DFT results

| crystal | space group | functional | atomic volume [A^3/atom] | experimental value |
|---|---|---|---|---|
| ordered GaSb₀.₂₅As₀.₅P₀.₂₅ | P4̄2m, no. 111 | PBEsol+D3(BJ) | 23.0 | - |
| Hf3N4 | I-43d | PBEsol | 15.2 | - |
| AlAsIn₅N₄P | Cm, no. 8 | LDA | 17.3 | - |
| TiSiO4 | Pmc21 | rigid-ion Morse (force field) | 19.0 | - |
| monoclinic NaOH | P21/m | PBEsol | 10.4 | volume 10.98 Å³/atom (diffraction) |
| GaSeTeTl | P3m1, no. 156 | PET-OMat-S+D3(BJ) (machine-learned potential) | 30.1 | - |
| Al3GaN4 | P-43m | PET-OMAD-S (machine-learned potential) | 10.7 | - |
| AsGa₃P₂ | P3m1, no. 156 | MACE-MPA-0 (machine-learned potential) | 21.8 | - |
| ordered AlAs₀.₇₅Sb₀.₂₅ | Pmm2, no. 25 | PBE | 25.1 | - |
| YNi₂Si₂ (yttrium nickel silicide) | I4/mmm, no. 139 | PET-OMat-S (machine-learned potential) | 14.9 | volume 14.97 Å³/atom (diffraction) |
| SnSiO4 | C2221 | PBEsol | 16.2 | - |
| Ta₂MoC₃ (tantalum molybdenum carbide) | C2/m, no. 12 | r2SCAN | 10.9 | - |
| intermetallic Ni₂CuZn | Fm3̄m, no. 225 | PET-OMat-S (machine-learned potential) | 11.6 | - |
| magnesium hafnate | R3c, no. 161 | r2SCAN | 11.2 | - |
| GaAlAsP | Cm | PBEsol | 21.5 | - |
| KLaSn₂O₆ (potassium lanthanum tin oxide) | P4/mmm, no. 123 | r²SCAN+D3(BJ)-ATM | 13.3 | - |
| cobalt | Fm3̄m, no. 225 | PBEsol | 10.4 | volume 11.13 Å³/atom (diffraction) |
| GaF3 | Pm-3m | PBEsol | 14.0 | GaF3 (R-3c): volume 11.77 Å³/atom (293 K, diffraction) |
| ordered Ga₀.₅Al₀.₅N | Cm, no. 8 | PBE | 11.2 | - |
| AsTe | P63/mmc | LDA | 24.9 | - |
| BiSbTe3 | R3m | PET-OMat-S+D3(BJ) (machine-learned potential) | 32.9 | - |
| Cu2Sb-type manganese aluminum germanide | - | PET-OMat-S (machine-learned potential) | 14.9 | volume 15.15 Å³/atom (diffraction) |
| ordered Zr₀.₅Ti₀.₅FeH | Amm2, no. 38 | PBE | 10.5 | - |
| BaPbSn₂O₆ (barium lead tin oxide) | I4̄2m, no. 121 | PBE | 14.4 | - |
| SnSi4C5 | Cm | PBE | 11.5 | - |
| CrB4 | Pnnm | PET-OMat-S (machine-learned potential) | 7.4 | CrB4 (Immm): volume 7.45 Å³/atom (diffraction) |
| rock-salt tin arsenide | - | SevenNet-0 (machine-learned potential) | 24.7 | - |
| lithium iodate | P6₃, no. 173 | MACE-MPA-0 (machine-learned potential) | 13.9 | volume 13.44 Å³/atom (diffraction) |
| C₇Si₅ | Cm, no. 8 | PET-MAD-S 1.6 (machine-learned potential) | 10.6 | - |
| tetragonal sodium thioantimonate | - | PBE | 24.0 | volume 23.39 Å³/atom (diffraction) |
| In₂NP | P4̄m2, no. 115 | PBE+D4 | 20.5 | - |
| SrCd₂As₂ (strontium cadmium arsenide) | P3̄m1, no. 164 | PBEsol | 25.0 | - |